{"formula": "AlGa₃P₂Sb₂", "sg": "Cmm2, no. 35", "xc": "QSGW", "computed Eg [eV]": 1.14}
{"formula": "SnRuCo₂", "sg": "Fm3̄m, no. 225", "xc": "HSE12s", "computed Eg [eV]": 0.00}
{"formula": "r-BN", "sg": "R3m", "case": "+2% uniaxial strain along [11-20], other dimensions held", "measured": "unstrained BN (3-layer polytype, R3m): optical gap 5.95 eV (8 K, micro-photoluminescence)", "xc": "rev-vdW-DF2", "computed Eg [eV]": 3.94}
{"formula": "Zn₂MgSe₃", "sg": "I4̄m2, no. 119", "xc": "RS-DDH", "remark": "doubtful: the result may have an error that comes from the set-up or the analysis", "computed Eg [eV]": 2.79}
{"formula": "Sr₄AsBiO", "sg": "I4mm, no. 107", "xc": "DFT-HSE06", "computed Eg [eV]": 1.71}
{"formula": "PbMnSr₂Te₄", "sg": "P2/m, no. 10", "xc": "DFT-r2SCAN", "max. atomic spin moment ms [μ_B]": 4.698}
{"formula": "ZnRh₂Hf", "sg": "Pmmm, no. 47", "case": "using the TaRh₂Zn cell parameters", "xc": "DFT-r2SCAN", "electronic DOS in a window of about ±0.2 eV centered on the Fermi energy [states/eV per atom]": 0.282, "average Fermi velocity [10⁵ m/s]": 6.175, "intraband plasma frequency ωp (isotropic average) [eV]": 4.984, "orientationally averaged ρλ figure of merit [10⁻¹⁶ Ω m²]": 14.65}
{"formula": "WCo", "sg": "Pmma", "xc": "BLYP", "computed Eg [eV]": 0.00}
{"formula": "wurtzite boron arsenide", "case": "at 8 GPa", "measured": "BAs (zinc blende, F-43m) at ambient pressure: smallest direct gap 4.12 eV (300 K, spectroscopic ellipsometry)", "xc": "GLLB-SC", "computed smallest valence-to-conduction band gap at the same k-point [eV]": 2.820}
{"formula": "Tl2HSCl", "sg": "P4mm", "xc": "DFT (LDA)", "formation energy [eV per atom]": -0.55}
{"formula": "rock-salt tantalum carbide", "case": "-1.5% biaxial strain parallel to (110), zero out-of-plane strain", "xc": "AM05", "softest optical mode frequency at q = 0 (negative if unstable) [cm⁻¹]": 600.1}
{"formula": "HfMnGe", "sg": "P-62m", "xc": "DFT-PBEsol", "remark": "doubtful: two programs disagree under PBEsol", "net magnetic moment μ [μ_B/atom]": 0.68}
{"formula": "Sn₂CdPbSb₄", "sg": "I4̄, no. 82", "case": "+1.6% biaxial strain parallel to (001), zero out-of-plane strain", "xc": "DFT-r2SCAN", "remark": "without LO-TO splitting", "highest optical phonon frequency at Γ [cm⁻¹]": 163}
{"formula": "Al₂GaScN₄", "sg": "P4̄2m, no. 111", "case": "+1% equibiaxial strain in (001)", "xc": "DFT-PBEsol", "E_strain [meV atom⁻¹]": 1.333, "average in-plane stress (tensile positive) [GPa]": 1.871}
{"formula": "sodium niobate", "sg": "R3m, no. 160", "measured": "NaNbO3 (orthorhombic, Pbcm): density 4.55 g/cm³", "xc": "DFT-r2SCAN", "unit cell dimension a [angstrom]": 5.586, "lattice parameter c [angstrom]": 6.913, "theoretical density [g/cm3]": 4.371, "mean distance to the closest neighbouring atom [angstrom]": 2.011, "average distance from Na to its 12 nearest neighbors [angstrom]": 2.817}
{"formula": "rutile tin dioxide", "case": "under +1.5% shear between [001] and [110]", "xc": "MS2", "E_strain [meV atom⁻¹]": 0.818, "shear stress [GPa]": 1.433}
{"formula": "Ag₂RbKCs₂Sb₂", "sg": "Pm, no. 6", "xc": "DFT-HSE06", "theoretical density [g/cm3]": 4.377, "mean distance to the closest neighbouring atom [angstrom]": 3.253, "unit cell dimension a [angstrom]": 6.967, "lattice parameter b [angstrom]": 6.693, "lattice parameter c [angstrom]": 7.178, "angle β between the conventional lattice vectors a and c [degrees]": 105.6}
{"formula": "zinc-blende GaSb", "sg": "F-43m", "case": "at 4.5 GPa", "measured": "GaSb (cubic, F-43m) at ambient pressure: thermal conductivity 0.33 W/(cm K) (300 K)", "xc": "PET-OMat-S (machine-learned potential)", "mean phonon thermal conductivity κph at a temperature of 300 K [W m⁻¹ K⁻¹]": 25.31, "average lattice thermal conductivity of the isotopically pure crystal at 300 K [W m⁻¹ K⁻¹]": 26.04}
{"formula": "zinc oxide", "case": "under +4.5% shear between [0001] and [112̄0]", "xc": "DFT-PBEsol", "E_strain [meV atom⁻¹]": 2.720, "shear stress [GPa]": 1.631}
{"formula": "Nb2RuN", "sg": "P-6m2", "xc": "DFT-r2SCAN", "theoretical density [g/cm3]": 9.227, "mean distance to the closest neighbouring atom [angstrom]": 2.361, "unit cell dimension a [angstrom]": 2.923, "lattice parameter c [angstrom]": 7.318, "average distance from the Nb site to its 3 nearest neighbors [angstrom]": 2.219}
{"formula": "ScLuSi", "sg": "I4/mmm, no. 139", "xc": "MACE-MPA-0 (machine-learned potential)", "remark": "without LO-TO splitting", "highest optical phonon frequency at Γ [cm⁻¹]": 264}
{"formula": "Zn₃La₂Sr", "sg": "P4/mmm, no. 123", "xc": "DFT-r2SCAN", "V/N [Å3/atom]": 27.4}
{"formula": "Ca₆SSe₃Te₂", "sg": "C2/m, no. 12", "xc": "DFT-PBEsol", "static dielectric constant ε0": 13.1}
{"formula": "GaSn₂CuO₄", "sg": "C2/m, no. 12", "xc": "DFT-HSE06", "computed smallest valence-to-conduction band gap at the same k-point [eV]": 2.388}
{"formula": "ordered Al₂Se₀.₅S₂.₅", "sg": "Cm, no. 8", "xc": "PBEsol+D3", "remark": "doubtful: it includes the strain energy of another functional's geometry", "formation energy [eV per atom]": -1.14}
{"formula": "Hf6TeSe3", "sg": "Amm2", "xc": "SCAN+rVV10", "formation energy [eV per atom]": -0.92}
{"formula": "SnAu₄Zn₃", "sg": "Im3̄m, no. 229", "xc": "DFT-PBEsol", "softest optical mode frequency at q = 0 (negative if unstable) [cm⁻¹]": -39.97}
{"formula": "ScInGa2N4", "sg": "Cm", "xc": "DFT-PBEsol", "V/N [Å3/atom]": 10.8}
{"formula": "wolframite-type scandium niobate", "case": "+1% equibiaxial strain in (001)", "xc": "DFT-PBEsol", "static dielectric constant ε0": 26.8}
{"formula": "CuAu₃Hf₂", "sg": "P4mm, no. 99", "xc": "r2SCAN+D3(BJ)", "V/N [Å3/atom]": 17.3}
{"formula": "ordered W₀.₅Mo₀.₅N", "sg": "P3m1, no. 156", "xc": "MS-PBEl", "V/N [Å3/atom]": 11.7}
{"formula": "Ti₂Ge", "sg": "P4/nmm, no. 129", "xc": "r2SCAN-L", "formation energy [eV per atom]": -0.57}